First-principles data

compound & symmetry & system & functional & remark & result & observed \\
\hline
ordered Sn₀.₃₇₅Ge₀.₃₇₅Si₀.₂₅ & P3m1 & - & r2SCAN & without LO-TO splitting & highest zone-center phonon 439 cm⁻¹ & - \\
β-As₂Te₃ & R3̄m & under uniaxial strain of -4.5% in the [0001] direction & HSE06+D3(BJ) & - & volume 25.4 Å³ per atom & unstrained As2Te3 (C2/m): volume 28.45 Å³/atom (diffraction) \\
ordered SrS₀.₂Se₀.₈ & I4/mmm & - & AK13 & - & mean electronic relative permittivity 4.070; long-wavelength refractive index (mean over directions) 2.018; birefringence (extraordinary less ordinary index) -0.001 & - \\
In₃RhPd₂ & P3̄m1 & - & HSE12s & - & lowest optical phonon at the zone centre (negative if imaginary) 72.97 cm⁻¹ & - \\
HfLi₂RbCsSe₄ & P2 & - & vdW-DF2 & - & volume 32.8 Å³ per atom & - \\
LaPdIn2Si & Imm2 & - & HSE06 & - & elastic Debye temperature 282.1 K & - \\
Sn₃AsO₄F₃ & R3 & - & SevenNet-l3i5 (machine-learned potential) & - & volume 20.2 Å³ per atom & - \\
BaLa2TiO6 & C2/m & - & WC & doubtful: it includes the strain energy of another functional's geometry & formation energy -3.15 eV per atom & - \\
PbCdSb₂ & I4̄2d & keeping the CdSnSb₂ lattice & LDA & - & density of states within about 0.2 eV of the Fermi level 0.102 states/eV per atom & - \\
kotulskite (PdTe) & P6₃/mmc & uniaxial [11̄00] strain of +2.4%, laterally clamped & r2SCAN & without LO-TO splitting & highest zone-center phonon 164 cm⁻¹ & - \\
LaHS₂ & P2₁/m & - & PBEsol & - & volume 21.4 Å³ per atom & - \\
HfSeH₂ & R3m & - & PBEsol & - & bulk modulus 115 GPa & - \\
SrO2 & Cmcm & +1% biaxial strain in the (001) plane & DD-RSH-CAM & - & calculated band gap 7.18 eV & - \\
SnZnCu₂S₂Se₂ & C2 & - & PBEsol & - & volume 21.0 Å³ per atom & - \\
ScYN₂ & P3m1 & - & r2SCAN+SOC & - & calculated smallest direct gap 1.038 eV & - \\
GaIrCa₂N & P4/mmm & - & HSE06 & - & elastic constant C33 405.4 GPa; elastic constant C44 47.48 GPa; Poisson's ratio (Hill average) 0.278; longitudinal speed of sound in a polycrystal 4.843 km/s; transverse speed of sound in a polycrystal 2.688 km/s; elastic Debye temperature 333.6 K & - \\
Ti3Pd & Cmcm & - & PBEsol & - & formation energy -0.29 eV per atom & - \\
Pt₃Ru₆NbTa₂ & C2/m & external pressure of 8 GPa & TM & - & density of states within about 0.4 eV of the Fermi level 0.686 states/eV per atom & - \\
CaSb₂SnO₆ & R3 & - & PBEsol & without LO-TO splitting & highest zone-center phonon 660 cm⁻¹ & - \\
IrAgTl₂Cl₆ & P3̄m1 & - & r2SCAN & - & lowest optical phonon at the zone centre (negative if imaginary) 32.38 cm⁻¹ & - \\
Al₄Cu₅Ta & P4/mmm & - & PET-OMat-S (machine-learned potential) & - & formation energy -0.16 eV per atom & - \\
CoTe₅ & P2/m & - & HSE06 & doubtful: it relaxed to a cell whose proportions differ from the given one's by over 8% & volume 30.5 Å³ per atom & - \\
Ni₂Rh₃Ti₃B & P6̄2m & - & MACE-MPA-0 (machine-learned potential) & - & volume 12.9 Å³ per atom & - \\
FeReB₂ & Amm2 & - & TM & - & magnetic moment 0.41 μB per atom & - \\
Al₂InP₂As & I4̄m2 & - & PBEsol & - & hole mass (harmonic mean over directions) 0.245 m_e; shear modulus (Hill average) 38.80 GPa; Young's modulus (Hill average) 99.31 GPa; elastic constant C11 135.7 GPa; elastic constant C12 33.17 GPa & - \\
InGd₅ & P4/mmm & - & PBEsol & - & elastic constant C13 36.13 GPa; elastic constant C33 53.63 GPa; elastic constant C44 37.83 GPa; largest spin moment on one atom 7.305 μB; Poisson's ratio (Hill average) 0.264; longitudinal speed of sound in a polycrystal 2.868 km/s & - \\
CuW₂Ta₃ & P4/mmm & - & PET-MAD-S 1.6 (machine-learned potential) & - & volume 16.2 Å³ per atom & - \\
ZnH2CdO2Cl2 & P3m1 & - & LDA & - & hole mass (harmonic mean over directions) 1.312 m_e; shear modulus (Hill average) 16.18 GPa; Young's modulus (Hill average) 44.33 GPa; elastic constant C11 103.3 GPa; elastic constant C12 64.25 GPa & - \\
NbTiZr₂N₄ & I4/mmm & - & HSE06 & - & calculated band gap 0.00 eV & - \\
In5N2P2As & R3m & +2.4% biaxial strain in the (0001) plane & TASK & - & density of states within about 0.2 eV of the Fermi level 0.054 states/eV per atom & - \\
WTiCN & Amm2 & - & PBEsol & - & bulk modulus 322 GPa & - \\
Bi₂PbZn & I4̄2d & keeping the ZnSnBi₂ lattice & PET-OMat-S (machine-learned potential) & without LO-TO splitting & highest zone-center phonon 168 cm⁻¹ & - \\